InGdPtGe2 (I-4m2) was studied in MS-PBEl, where its volume equals 20.0 Å^3/atom. Within MACE-MPA-0 (machine-learned potential), CaV2O6 (C2/m) (-1% uniaxial strain along [001]) (remark: doubtful: it relaxed to a cell whose proportions differ from the given one's by over 8%) is found to have a volume of 16.2 Å^3/atom. InAg₂Sm (I4/mmm, No. 139) was studied in DFT-HSE06, where its volume equals 22.3 Å^3/atom. In experiments on InAg2Sm (Fm-3m), the volume is 21.45 Å³/atom (diffraction). Si (Cmcm, No. 63) was studied in CHGNet 0.3.0 (machine-learned potential), where its volume equals 15.2 Å^3/atom. Experiment gives Si (Fd-3m) a volume of 20.02 Å³/atom (diffraction). Within DFT-r2SCAN, monoclinic WNiO₄ ((010) biaxial strain, ε = +0.75%) (remark: not the ground state) is found to have a volume of 10.7 Å^3/atom. As measured, unstrained WNiO4 (P2/c) has a volume of 10.65 Å³/atom (diffraction). Within DFT (LDA), AlNb₂ (I4/mcm, No. 140) is found to have a volume of 16.7 Å^3/atom. PdBaO₃ (Pm-3m, No. 221) was studied in DFT-PBEsol, where its volume equals 13.1 Å^3/atom. Within DFT-r2SCAN, NiPt₄Co (P4/mmm, No. 123) is found to have a volume of 13.9 Å^3/atom. V₂Nb (I4₁/amd, No. 141) was studied in MS-PBEl, where its volume equals 15.1 Å^3/atom. Within DFT-HSE06, Fe₁₀SiGe (C2/m, No. 12) (remark: doubtful) is found to have a volume of 12.3 Å^3/atom. Within r²SCAN+rVV10, PbCs₂Br₄ (C2/m, No. 12) ((010) biaxial strain, ε = +2%) is found to have a volume of 39.6 Å^3/atom. WPt2 (Immm) (+1% biaxial strain in the (001) plane) was studied in OFR2, where its volume equals 15.2 Å^3/atom. Within DFT-PBEsol, InSc₂YN (P4/mmm, No. 123) (uniaxially strained by -0.75% along [110]) is found to have a volume of 18.6 Å^3/atom. GeSi11 (Pmm2) was studied in DFT (LDA), where its volume equals 19.9 Å^3/atom. Within HISS, Sn₄AgAu (P4/mmm, No. 123) is found to have a volume of 25.3 Å^3/atom. NbGeAs (I4mm, No. 107) was studied in PET-OMat-S (machine-learned potential), where its volume equals 16.8 Å^3/atom. Within PET-MAD-S 1.6+D3(BJ) (machine-learned potential), KRbBr₂F₂ (Cmcm, No. 63) is found to have a volume of 24.8 Å^3/atom. Li4ZrS4 (I-42m) was studied in optB88-vdW, where its volume equals 22.0 Å^3/atom. Co₂Ca₂BSi (C2/m, No. 12) was studied in HISS, where its volume equals 17.4 Å^3/atom. In₄NPAs₂ (R3m, No. 160) (uniaxially strained by -1% along [1-100]) was studied in SevenNet-0 (machine-learned potential), where its volume equals 25.0 Å^3/atom. AlIr₂Sr₂Si (P4mm, No. 99) was studied in vdW-DF-cx, where its volume equals 22.8 Å^3/atom. AuLa₂LiO₂Te₂ (P-4m2, No. 115) was studied in MS-B86bl, where its volume equals 21.7 Å^3/atom. 4H-Ge (uniaxially strained by -0.8% along [11-20]) was studied in DFT-PBEsol, where its volume equals 22.9 Å^3/atom. When unstrained Ge (Fd-3m) is measured, the volume is 22.64 Å³/atom (298 K, diffraction). Within TM, NiSc₂In₂ (Fmmm, No. 69) is found to have a volume of 19.8 Å^3/atom. Within DFT-PBEsol, PtHfSi (P-62m, No. 189) is found to have a volume of 15.8 Å^3/atom. In experiments on PtHfSi (Pnma), the volume is 15.91 Å³/atom (diffraction). Within SevenNet-0 (machine-learned potential), VTiGe (I4/mmm, No. 139) is found to have a volume of 15.2 Å^3/atom. TlLiNa₂I₄ (Cmmm, No. 65) ((010) biaxial strain, ε = -1%) was studied in PET-MAD-S 1.6 (machine-learned potential), where its volume equals 33.5 Å^3/atom. Within revTPSS, RhPdY₂ (P4/mmm, No. 123) is found to have a volume of 20.3 Å^3/atom. Within rMS-RPBEl, pyrite-type MgO₂ is found to have a volume of 9.9 Å^3/atom. Within SG4, PdMgSrSi₂ (I-4m2, No. 119) is found to have a volume of 19.2 Å^3/atom. Within Tersoff (force field), GeSi7 (P-4m2) is found to have a volume of 20.3 Å^3/atom. Sr (Fm-3m, No. 225) was studied in PET-OMAD-S (machine-learned potential), where its volume equals 52.0 Å^3/atom. As measured, it has a volume of 56.32 Å³/atom (diffraction).